marcasite-type RuSb2 in Pnnm / r2SCAN / cohesive energy per atom: 4.08 eV atom⁻¹
monoclinic Cu2SnS3 / AM05 (remark: without LO-TO splitting) / maximum zone-center phonon frequency (no LO-TO splitting): 346 cm-1
hambergite (Be2(BO3)(OH)) / revPBE+D3 / optical dielectric constant: 2.66
monoclinic B2S3 in P21/c / r2SCANh / formation energy per atom: -0.5 eV atom⁻¹ [experiment: formation enthalpy = -60.3 kcal/mol (298.15 K, crystalline)]
fluorite-type SrCl2 in Fm-3m / HSE06 / cell volume per atom: 29 Å^3/atom [experiment: volume = 28.30 Å³/atom (diffraction)]
intermetallic Y5Pb3 in P6_3/mcm, #193 / RPBE / formation energy per atom: -0.6 eV atom⁻¹ [experiment: formation enthalpy = -535.2 kJ/mol, or -0.6934 eV/atom (direct isoperibol calorimetry)]
aluminum molybdenum oxide (Al2Mo3O12) in P2_1/c, #14 / B3LYP / cell volume per atom: 16 Å^3/atom
β-LiAl in Fd-3m / SCAN / cell volume per atom: 16 Å^3/atom
half-Heusler ZrCoSb / r2SCAN+rVV10 / formation energy per atom: -0.8 eV atom⁻¹
Mg2Cu in Fddd / MS2 / cell volume per atom: 18 Å^3/atom [experiment: volume = 18.22 Å³/atom (diffraction)]
tetragonal Nb5Ge3 / r2SCAN / cell length c: 5.140 angstrom [experiment: a = 10.146, c = 5.136 Å (W5Si3 type)]
chalcopyrite MgSiP2, based on the r2SCAN crystal structure / DD-RSH-CAM / calculated minimum direct band gap: 2.18 eV [experiment: band gap = 2.03 eV (chalcopyrite)]
ruthenium germanide (Ru2Ge3) in P-4c2, #116 / HSE06 / calculated E_gap: 0.8 eV [experiment: band gap = 0.34 eV (tetragonal (high-temperature), high-temperature phase, from resistivity, resistivity vs temperature)]
Heusler Mn2VGa in Fm-3m, #225 / vdW-DF3-opt2 / cell volume per atom: 12 Å^3/atom [experiment: volume = 14.15 Å³/atom (diffraction)]
chalcopyrite ZnGeAs2 in I-42d, #122 / PBE0 / formation energy per atom: -0.2 eV atom⁻¹ [experiment: formation enthalpy = -73.2 kJ/mol]
MnP-type CrAs / AM05 / Cr spin magnetic moment ms: 0.97 μB / As spin magnetic moment ms: 0.02 μB [experiment: ordered moment = 1.7 μB (orthorhombic MnP-type, powder, for Cr, neutron diffraction)]